According to DD-r2SCANH with spin-orbit coupling, Cd5Se4S [P3m1] has a calculated E_gap of 1.85 eV.

At the GW (G₀W₀@HSE06) level, LaZrTa3O11 [C2] shows a calculated E_gap of 5.74 eV.

According to DFT-HSE06, Rb2Mg3H8 [R-3m] has a calculated E_gap of 4.19 eV.

According to DFT-HSE06, SrAl2O4 [C2] has a calculated E_gap of 5.90 eV. Experimentally, SrAl2O4 (P21) has a band gap of 6.5 eV.

At the DFT-HSE06 level, Sb2SeS2 [Pnma] shows a calculated E_gap of 0.73 eV. As measured, Sb2SeS2 (alloy, Pnma) has a band gap of 1.42 eV (film, optical transmission).

At the r2SCAN+U level, Gd2CuO4 [I4/mmm] shows a calculated E_gap of 0.96 eV. In the lab, it shows a band gap of 1.41 eV (powder, diffuse reflectance).

At the DFT-HSE06 level, YBiTe3 [R3m] shows a calculated E_gap of 1.41 eV.

At the DFT-HSE06 level, P2Cl4 [P21/c] shows a calculated E_gap of 2.92 eV.

According to DFT-HSE06, MgAl2SiN4 [Pmn21] has a calculated E_gap of 5.69 eV.

At the DFT-r2SCAN level, YTl [Cmcm] (no spin) shows a calculated E_gap of 0.00 eV.

At the DFT-HSE06 level, ordered AgBSe1.5S0.5 [C2] shows a calculated E_gap of 2.63 eV.

At the DFT-HSE06 level, ZrNiPb [F-43m] shows a calculated E_gap of 0.41 eV.

According to DFT-r2SCAN, AgAl5S8 [F-43m] has a calculated E_gap of 1.93 eV.

According to DFT-HSE06, ordered MgTe0.75Se0.25 [Pm-3m] has a calculated E_gap of 1.07 eV.

According to DFT-HSE06, Li2Cd3O4 [R-3m] has a calculated E_gap of 1.94 eV.

According to GW (G₀W₀@r2SCAN), trigonal YOF has a calculated E_gap of 7.62 eV. As measured, it has a band gap of 7.2 eV (powder).

At the r2SCAN+rVV10 level, alacranite (As8S9) [P2/c] shows a calculated E_gap of 1.86 eV.

At the DFT-HSE06 level, LiCaSb [Pnma] shows a calculated E_gap of 1.17 eV.

At the r2SCAN+rVV10 level, TlTaS3 [Pnma] shows a calculated E_gap of 0.55 eV. Experimentally, TlTaS3 (Pnma) has a band gap of 0.78 eV (chain structure of edge-sharing double octahedra, powder, optical measurement).

At the DFT-HSE06 level, SrSi6N8 [Imm2] shows a calculated E_gap of 4.45 eV. In the lab, it shows a band gap of 3.6 eV (powder, diffuse reflectance edge).

According to DFT-HSE06, FeNbTe3 [P21/m] has a calculated E_gap of 0.32 eV.

According to DFT-r2SCAN, calcium ferrite-type NaTi2O4 has a calculated E_gap of 0.00 eV.

According to DFT-r2SCAN, MnCo5Zn4 [P4/mmm] has a calculated E_gap of 0.00 eV.

At the DFT-HSE06 level, Li2CaGeSe4 [I-42m] shows a calculated E_gap of 2.11 eV.

At the DD-RSH-CAM with spin-orbit coupling level, ordered Ga0.5Al0.5Sb [R3m] shows a calculated E_gap of 0.99 eV.

According to DFT-r2SCAN, CaCoC2 [Amm2] has a calculated E_gap of 0.00 eV.

At the evGW0 level, K2ZnSiTe4 [I-42m] shows a calculated E_gap of 2.41 eV.

At the GW (G₀W₀@r2SCAN) level, SrCaSn [Pnma] (start: r²SCAN) shows a calculated E_gap of 0.84 eV.

According to DFT-HSE06, Cu2ZnSiTe4 [I-4] has a calculated E_gap of 1.26 eV. Experiment gives Cu2ZnSiTe4 (tetragonal, I-42m) a band gap of 1.47 eV.

At the r2SCAN+rVV10 level, CuAlGeTe4 [I-4] shows a calculated E_gap of 0.34 eV.

At the DFT-r2SCAN level, Fe6Ga [R-3m] shows a calculated E_gap of 0.00 eV.

At the DFT-r2SCAN level, Ba2SiTe4 [P21/m] shows a calculated E_gap of 1.51 eV.